Formula & Space group & System & Functional & Remark & Enthalpy of formation [eV/atom] & expt. \\
\hline
Cd2Zn4S5Te & P3 & - & r2SCAN meta-GGA & - & -0.84 & - \\
C$_{5}$H$_{12}$S$_{4}$ & I$\bar{4}$ & - & DFT-LDA & doubtful: it includes the strain energy of another functional's geometry & -0.17 & - \\
MnAg$_{3}$ & Pm$\bar{3}$m & - & RPA@PBEsol & not the ground state; doubtful: it includes the strain energy of another functional's geometry & 0.07 & - \\
In$_{3}$GaAs$_{3}$Sb & Cm & - & DFT-LDA & - & -0.17 & - \\
La$_{9}$Ni$_{2}$Sn$_{3}$ & P$\bar{3}$m1 & - & PET-OMat-S (machine-learned potential) & - & -0.42 & - \\
Zr$_{4}$O$_{2}$SbS & P$\bar{6}$m2 & - & HSE06 hybrid DFT & - & -1.68 & - \\
Hf$_{4}$Te$_{3}$Se$_{5}$ & Pm & - & r2SCAN meta-GGA & - & -1.27 & - \\
Mg$_{3}$Al & I4/mmm & - & PET-OMAD-S (machine-learned potential) & - & 0.02 & - \\
Sc2V3Fe & P63/mmc & - & DFT (PBEsol) & - & 0.03 & - \\
SnPtS$_{3}$Te & P3m1 & - & vdW-DF3-opt1 & doubtful: it includes the strain energy of another functional's geometry & -0.33 & - \\
C$_{10}$H$_{6}$Se$_{2}$ & P$\bar{1}$ & - & PET-OMat-S (machine-learned potential) & doubtful: it includes the strain energy of another functional's geometry & 0.07 & - \\
Pd$_{5}$Au & P4/mmm & - & HSE06 hybrid DFT & - & -0.04 & - \\
TeBiCl & P3m1 & - & RPA@r2SCAN & - & -0.63 & TeBiCl (P63mc): formation enthalpy -165.2 kJ/mol (298 K, from decomposition vapour pressure data) \\
PbTaNbO6 & P-1 & P-1 order with 67% unlike pairs & r2SCAN meta-GGA & - & -2.69 & - \\
HfZrTaSe$_{6}$ & P3m1 & - & rev-vdW-DF2 & - & -1.14 & - \\
In$_{5}$GaAlAs$_{7}$ & R3m & - & DFT (PBEsol) & - & -0.08 & - \\
MnRu4Sn3 & I4/mmm & - & DFT (PBEsol) & - & -0.08 & - \\
CuAu$_{3}$Ag$_{2}$In$_{4}$Sn$_{2}$ & Amm2 & - & HSE06 hybrid DFT & doubtful: it includes the strain energy of another functional's geometry & -0.09 & - \\
La$_{6}$TaO$_{12}$ & R$\bar{3}$ & - & r2SCAN meta-GGA & - & -3.59 & - \\
FeNiSe & P$\bar{3}$m1 & - & SOGGA & doubtful: it includes the strain energy of another functional's geometry & -0.09 & - \\
Ni$_{4}$InSn$_{2}$Sb & I4/mmm & - & HSE06 hybrid DFT & - & 0.07 & - \\
TaMnNiRh & I$\bar{4}$m2 & - & DFT-LDA & doubtful: it includes the strain energy of another functional's geometry & -0.24 & - \\
KFeF$_{6}$ & R$\bar{3}$ & - & vdW-DF-cx & doubtful: it includes the strain energy of another functional's geometry & -2.35 & - \\
Li$_{7}$Ni$_{3}$ & C2/m & - & r2SCAN meta-GGA & - & 0.14 & - \\
Pd4Ni3Sn2 & C2/m & - & r2SCAN meta-GGA & doubtful: it includes the strain energy of another functional's geometry & -0.25 & - \\
KBrCl6 & C2/m & - & DFT-LDA & doubtful: it includes the strain energy of another functional's geometry & -0.75 & - \\
Dy$_{3}$Zn$_{3}$Si$_{2}$Ge & P$\bar{6}$2m & - & DFT (PBEsol) & - & -0.60 & - \\
CdAlAsTe & R3m & - & DFT-LDA & - & -0.31 & - \\
FeRh$_{2}$Te$_{4}$ & P$\bar{1}$ & - & PET-OMat-S (machine-learned potential) & - & -0.26 & - \\
Sr3Cd2SnGe & C2/c & - & r2SCAN meta-GGA & - & -0.56 & - \\
C8H6S2 & P21/c & - & optB88-vdW & doubtful: it includes the strain energy of another functional's geometry & 0.01 & - \\
TiReS3Se & R3m & - & HSE06+D3(BJ) & - & -0.90 & - \\